DFT results

1. Ba$_2$CdH$_6$ in I4/mmm, no. 139: HSE06 theoretical E$_{gap}$ 2.2 eV
2. C$_{40}$H$_{24}$S$_2$ in P$\bar{1}$, no. 2, P = 3 GPa: HSE06+D3(BJ) theoretical E$_{gap}$ 0.9 eV; vs measured: C40H24S2 (P-1): optical gap 1.81 eV (film, UV-vis absorption onset)
3. Hf$_2$NbSb in P4/mmm, no. 123: HSE06 theoretical E$_{gap}$ 0.0 eV
4. C$_4$H$_6$N$_2$Te$_2$Ge in Pmmn, no. 59, P = 3 GPa: CAM-B3LYP+SOC theoretical E$_{gap}$ 5.6 eV